DFT results

| compound | space group | system | functional | result | experiment |
|---|---|---|---|---|---|
| PtZrHfSe$_{6}$ | Cm | - | r2SCAN+rVV10 | lattice parameter along the a axis 14.15 angstrom; lattice constant b 3.745 angstrom; c 8.572 angstrom; density 7.175 g/cc; average nearest-neighbor distance 2.579 angstrom; lattice angle β of the conventional cell 107.0 deg | - |
| Mn$_{3}$Si | Pm$\bar{3}$n | - | PBEsol | lattice parameter along the a axis 4.395 angstrom; density 7.548 g/cc; average nearest-neighbor distance 2.262 angstrom; mean interatomic distance between manganese and its 14 nearest neighbouring atoms 2.554 angstrom | Mn3Si (Fm-3m): density 6.72 g/cm³ |
| HgTl$_{2}$SiSe$_{4}$ | I$\bar{4}$2m | - | HSE06 | lattice parameter along the a axis 8.134 angstrom; c 6.786 angstrom; density 7.051 g/cc; average nearest-neighbor distance 2.614 angstrom; shortest Tl nearest-neighbour distance 3.365 angstrom; distance from thallium to the furthest atom in its first coordination sphere 4.067 angstrom | a = 8.003, c = 6.688 Å, density 7.39 g/cm³ (tetragonal, X-ray density) |
| Al$_{2}$Ca$_{6}$O | C2/m | - | PBEsol | lattice parameter along the a axis 11.68 angstrom; lattice constant b 7.071 angstrom; c 7.123 angstrom; density 2.209 g/cc; average nearest-neighbor distance 2.567 angstrom; lattice angle β of the conventional cell 127.5 deg | - |
| VTaCSe2 | P3m1 | +0.75% biaxial strain in the (11-20) plane | r2SCAN+D3(BJ) | lattice parameter along the a axis 3.241 angstrom; c 8.937 angstrom; density 8.246 g/cc; average nearest-neighbor distance 2.311 angstrom; shortest Se nearest-neighbour distance 2.502 angstrom; distance from selenium to the furthest atom in its first coordination sphere 2.600 angstrom | - |
| Al$_{2}$RuHf | I$\bar{4}$m2 | - | PBEsol | lattice parameter along the a axis 4.443 angstrom; c 6.269 angstrom; density 8.951 g/cc; average nearest-neighbor distance 2.719 angstrom; mean interatomic distance between hafnium and its 8 nearest neighbouring atoms 2.719 angstrom | - |
| VMo2B2 | P4/mbm | - | r2SCAN | lattice parameter along the a axis 5.879 angstrom; c 3.120 angstrom; density 8.144 g/cc; average nearest-neighbor distance 2.159 angstrom | - |
| GaSrB$_{2}$O$_{6}$ | R$\bar{3}$ | -0.5% equibiaxial strain in (0001) | r2SCAN | lattice parameter along the a axis 4.832 angstrom; c 16.75 angstrom; density 4.044 g/cc; average nearest-neighbor distance 1.543 angstrom; shortest Ga nearest-neighbour distance 1.971 angstrom; distance from gallium to the furthest atom in its first coordination sphere 1.971 angstrom | - |
| SnSi$_{4}$Ge$_{2}$C | Pm | +1% equibiaxial strain in (001) | r2SCAN | lattice parameter along the a axis 6.273 angstrom; lattice constant b 3.818 angstrom; c 6.613 angstrom; density 4.072 g/cc; average nearest-neighbor distance 2.190 angstrom; shortest Si nearest-neighbour distance 1.888 angstrom | - |
| CdCl2 | R-3m | - | r2SCAN+D3(BJ) | lattice parameter along the a axis 3.838 angstrom; density 4.087 g/cc; average nearest-neighbor distance 2.639 angstrom; mean interatomic distance between chlorine and its 3 nearest neighbouring atoms 2.639 angstrom | CdCl2 (C19, R-3m): density 4.047 g/cm³ |
| Al$_{2}$Ga$_{2}$As$_{3}$Sb | C2 | -1% equibiaxial strain in (001) | HSE06 | lattice parameter along the a axis 12.83 angstrom; lattice constant b 5.744 angstrom; c 5.836 angstrom; density 4.655 g/cc; average nearest-neighbor distance 2.473 angstrom; shortest Sb nearest-neighbour distance 2.601 angstrom | - |
| chalcopyrite-type SnZnP$_{2}$ | - | at 1 GPa | r2SCAN | lattice parameter along the a axis 5.622 angstrom; c 11.27 angstrom; density 4.585 g/cc; average nearest-neighbor distance 2.403 angstrom; shortest P nearest-neighbour distance 2.367 angstrom; distance from phosphorus to the furthest atom in its first coordination sphere 2.510 angstrom | SnZnP2 (chalcopyrite, I-42d) at ambient pressure: a = 5.65, c = 11.3 Å (298 K), density 4.52 g/cm³ (298 K, X-ray) |
| Sc4Se3SCl4 | Fmm2 | -2% biaxial strain in the (001) plane | r2SCAN+D3(BJ) | lattice parameter along the a axis 7.293 angstrom; lattice constant b 10.36 angstrom; c 14.95 angstrom; density 3.474 g/cc; average nearest-neighbor distance 2.526 angstrom; shortest S nearest-neighbour distance 2.550 angstrom | - |
| BiZn$_{4}$CsAs$_{2}$ | P4/mmm | - | r2SCAN | lattice parameter along the a axis 4.267 angstrom; c 11.15 angstrom; density 6.157 g/cc; average nearest-neighbor distance 2.723 angstrom; shortest As nearest-neighbour distance 2.517 angstrom; distance from arsenic to the furthest atom in its first coordination sphere 2.517 angstrom | - |
| SnGe | P$\bar{3}$m1 | - | r2SCAN | lattice parameter along the a axis 4.313 angstrom; c 7.209 angstrom; density 5.471 g/cc; average nearest-neighbor distance 2.626 angstrom; shortest Sn nearest-neighbour distance 2.659 angstrom; distance from tin to the furthest atom in its first coordination sphere 2.750 angstrom | - |
| Ge-III | - | - | r2SCAN | lattice parameter along the a axis 5.948 angstrom; c 7.101 angstrom; density 5.761 g/cc; average nearest-neighbor distance 2.484 angstrom; mean interatomic distance between germanium and its 4 nearest neighbouring atoms 2.495 angstrom | a = 5.93, c = 6.98 Å (γ-Ge, tetragonal, decompressed from β-Ge), density 5880 kg/m³ (γ, tP12, metastable, decompressed from high pressure) |